Simulation summary

compound, space group, case, method, remark, result, expt.
ScF3, Pm-3m, -, GGA-PBEsol, -, V/N 16.3 Å³/atom, "volume 16.15 Å³/atom (300 K, diffraction)"
Ge1 Si1 W1, -, "(100) thin film, ca. 8 Å thick", GGA-PBEsol, -, lattice parameter a 3.257 angstrom; unit-cell parameter b 8.013 angstrom; average nearest-neighbour interatomic distance 2.579 angstrom; height difference Δz between the highest and lowest atoms 6.689 angstrom, -
Pt1 Te1, "R-3m, rhombohedral", "two-dimensional crystal, number of layers: 1", PBE+SOC, -, DOS within ~0.2 eV of E_F 0.596 states/eV per atom, -
SnSTe, P3m1, "As substituting for S (site 1 of 2), 1 in 8", PBE+D3, -, DOS within ~0.4 eV of E_F 0.401 states/eV per atom, -
Li1 Sb1 Se2, "P4/nmm, tetragonal", -, MACE-MPA-0+D3(BJ) (machine-learned potential), -, E_form -0.66 eV atom⁻¹, -
La2 Lu1 O6 Sc1, "Pm, monoclinic", -, RPBE, doubtful, hole eff. mass (directional harmonic avg.) 2.469 m_e, -
Al1 Ga2 P3, "Imm2, orthorhombic", "(100)-oriented surface, 7.7 Å thick layer", HSE06@PBE, -, EA 3.96 eV, -
AlB2-type VB2, P6/mmm, -, GGA-PBE, -, lattice parameter a 2.996 angstrom; cell length c 3.025 angstrom; mass density 5.123 g/cm3; average nearest-neighbour interatomic distance 1.919 angstrom; average bond length from V to its 12 closest atoms 2.298 angstrom, "a = 2.998, c = 3.057 Å (AlB2 type), density 5.1 g/cm³ (hexagonal, theoretical density)"
MoPt2-type VPt2, -, "(010)-oriented surface, 5.7 Å thick layer", GGA-PBE, -, DOS within ~0.2 eV of E_F 1.395 states/eV per atom, -
Ga2AlAs2Sb, P3m1, "(11-20) surface, 6.2 Å film", r²SCAN, -, VBM depth below vacuum 5.23 eV, -
S4 Se1 Sn4 Te3, "Cm, monoclinic", "neutral antisite selenium on the tin sublattice (Se_Sn) (next to 4 S, 1 Se and 1 Te), pure-element reservoirs, 24-atom supercell", GGA-PBE, -, energy of formation 1.65 eV, -
vanadium diselenide (VSe2), -, two-dimensional crystal, GGA-PBE, -, DOS within ~0.4 eV of E_F 0.587 states/eV per atom, -
ordered Sn0.5Si0.5C, "R3m, rhombohedral", "(11-20)-oriented surface, 5.0 Å thick layer", GGA-PBEsol, -, VBM depth below vacuum 4.83 eV, -
cesium iodide (CsI), -, "(110) thin film, thickness ≈ 10 Å, Rb substituted for the outermost Cs", HSE, -, "computed direct gap E_g,dir 3.856 eV", -
ZrSnS4, P-3m1, "V substituting for Zr, 1 in 4", r2SCAN+D3(BJ), -, ΔE_sub 3.08 eV, -
Al6 In1 O12 Y1, "P1, triclinic", -, GGA-PBE, -, average bond length from Y to its 6 closest atoms 2.225 angstrom, -